Computed values

When (NH4)2Mo4O13 (P-1) is calculated with r2SCAN+rVV10 shifted to the HSE06 gap, the refractive index at 589 nm (at 16° from b) is 2.07, the refractive index at 589 nm (at 9° from a) is 2.10 and the refractive index at 589 nm (nearly perpendicular to the ab plane) is 2.12.
When Mg5Sc6Sb (Cmmm) is calculated with r2SCAN, the field gradient Vzz (Sb) is -1.87 ×10²¹ V/m², the field gradient's asymmetry (Sb) is 0.92, the quadrupole coupling size (Sb) is 24.6 MHz and the highest NQR line (Sb) is 6.59 MHz.
When AgRaBr3 (C2/m) is calculated with r2SCAN+rVV10, the field gradient Vzz (Ag) is -4.69 ×10²¹ V/m², the field gradient's asymmetry (Ag) is 0.92, the field gradient Vzz (Ra) is -13.8 ×10²¹ V/m² and the field gradient's asymmetry (Ra) is 0.80.
When Ag5V12O32 (Cm) is calculated with r2SCAN+U, the nearest neighbours (V–O) is 1.60 Å and the nearest neighbours (Ag–O) is 2.19 Å.
When AgRhY2C (P4/mmm) is calculated with r2SCAN, the field gradient Vzz (C) is -2.75 ×10²¹ V/m² and the field gradient's asymmetry (C) is 0.00.
We ran r2SCAN+U shifted to the HSE06 gap on VTaO4 (I41md) and found that its onset of direct absorption at 1 per μm is 2.85 eV, its calculated onset above band gap is 0.04 eV, its onset of direct absorption at 10 per μm is 2.93 eV, its direct absorption at 589 nm is 0.00 per μm and its efficiency of an ideal solar cell 0.5 μm thick by direct absorption is 5.9 %.
When MnAt2 (P-3m1) is calculated with r2SCAN+rVV10, the mean electron mass is 2.10 electron masses.
When Rh8CaSr3 (R3m) is calculated with r2SCAN, the mean Bader basin volume (Sr) is 16.4 Å³, the mean Bader basin volume (Ca) is 12.9 Å³ and the mean Bader basin volume (Rh) is 20.2 Å³.
When LiKRb2Br4 (Imma) is calculated with r2SCAN+rVV10 shifted to the HSE06 gap, the refractive index at 589 nm (along a) is 1.68, the refractive index at 589 nm (along b) is 1.67 and the refractive index at 589 nm (along c) is 1.68.
We ran r2SCAN on Al5Cr (P6322) and found that its field gradient Vzz (Cr) is 1.82 ×10²¹ V/m², its field gradient's asymmetry (Cr) is 0.14, its quadrupole coupling size (Cr) is 6.61 MHz and its highest NQR line (Cr) is 3.32 MHz.
When Sr2PdAgN (P4/mmm) is calculated with r2SCAN, the volume is 22.5 Å³ per atom.
We ran r2SCAN+rVV10 on Tl2CrU2S6 (C2/m) and found that its volume is 26.3 Å³ per atom.
We ran r2SCAN shifted to the HSE06 gap on Li3AgN4O12 (R32) and found that its onset of direct absorption at 1 per μm is 4.31 eV, its calculated onset above band gap is 0.21 eV, its onset of direct absorption at 10 per μm is 4.86 eV, its direct absorption at 589 nm is 0.00 per μm and its efficiency of an ideal solar cell 0.5 μm thick by direct absorption is 0.0 %.
When GaRhCa4 (C2/c) is calculated with r2SCAN, the mean Bader charge (Ca) is 1.20 e, the mean Bader charge (Rh) is -2.16 e and the mean Bader charge (Ga) is -2.65 e.
We ran r2SCAN on Sc8Ge3AsTe4 (R-3m) and found that its volume is 23.2 Å³ per atom.
We ran r2SCAN on SnYLa2C (P4/mmm) and found that its volume is 26.9 Å³ per atom.
We ran r2SCAN+rVV10 shifted to the HSE06 gap on ZnFr4P2 (R-3m) and found that its calculated onset above band gap is 1.09 eV, its onset of direct absorption at 10 per μm is 2.33 eV, its direct absorption at 589 nm is 0.72 per μm and its efficiency of an ideal solar cell 0.5 μm thick by direct absorption is 9.2 %.
We ran r2SCAN+rVV10 on C29H28O4 (I-4) and found that its energy above hull is 198 meV/atom, its cohesive energy is 5.04 eV/atom and its density is 1.21 g/cm³.
When TiGd4O4Se4 (C2/m) is calculated with HSE06, the calculated band gap is 1.31 eV. Experimentally, it has a band gap of 0.38 eV (polycrystal, transport gap).
When Ni4TiZr2As4 (Pm) is calculated with r2SCAN, the plasma frequency is 1.22 eV, the rms Fermi velocity is 2.11 ×10⁵ m/s, the resistivity times mean free path is 74.7 ×10⁻¹⁶ Ω m², the lowest plasma frequency is 1.03 eV, the highest plasma frequency is 1.32 eV and the resistivity times mean free path along best axis is 62.5 ×10⁻¹⁶ Ω m².
We ran r2SCAN on Pt5Ir2Rh5 (C2/m) and found that its mean Bader charge (Rh) is 0.17 e, its mean Bader charge (Ir) is 0.04 e and its mean Bader charge (Pt) is -0.18 e.
When SnPt6Hf (P4/mmm) is calculated with r2SCAN, the wavelength (dip in reflectance) is 550 nm and the reflectance (dip in reflectance) is 54 %.
When CoZr4N2 (Cmcm) is calculated with r2SCAN, the energy of formation is -1.25 eV per atom.
When nickel tetrachloroaluminate (NiAl2Cl8) (C2/c) is calculated with r2SCAN+U+rVV10, the elastic constant (C11) is 28.9 GPa, the elastic constant (C12) is 10.1 GPa, the elastic constant (C13) is 12.2 GPa, the elastic constant (C22) is 14.4 GPa, the elastic constant (C23) is 6.1 GPa and the elastic constant (C33) is 30.1 GPa.
When perovskite copper selenite is calculated with r2SCAN, the bulk modulus is 56 GPa.
We ran r2SCAN on RhMgSi2 (Cmcm) and found that its mean Bader charge (Mg) is 1.62 e, its mean Bader charge (Rh) is -1.73 e and its mean Bader charge (Si) is 0.06 e.
When CeMnPuO6 (P42nm) is calculated with r2SCAN+U, the mean Bader charge (Ce) is 2.41 e, the mean Bader charge (Mn) is 1.88 e, the mean Bader charge (Pu) is 2.60 e and the mean Bader charge (O) is -1.15 e.
When Al4AuPd3Ca2 (P-4m2) is calculated with r2SCAN, the resistivity times mean free path along worst axis is 20.9 ×10⁻¹⁶ Ω m².
When Ag3As2O8 (P21/c) is calculated with r2SCAN, the mean Bader charge (Ag) is 1.09 e, the mean Bader charge (As) is 2.77 e and the mean Bader charge (O) is -1.10 e.
When La4NBrCl4 (C2/m) is calculated with r2SCAN+rVV10, the mean Bader basin volume (La) is 23.2 Å³, the mean Bader basin volume (N) is 15.7 Å³, the mean Bader basin volume (Br) is 36.5 Å³ and the mean Bader basin volume (Cl) is 31.4 Å³.
We ran r2SCAN on Ag2MgTeS4 (Imma) and found that its mean Bader basin volume (Ag) is 18.1 Å³, its mean Bader basin volume (Mg) is 5.8 Å³, its mean Bader basin volume (Te) is 20.0 Å³ and its mean Bader basin volume (S) is 24.0 Å³.
When In2ZnNi2 (Immm) is calculated with r2SCAN, the states at the Fermi level is 0.45 per eV per atom.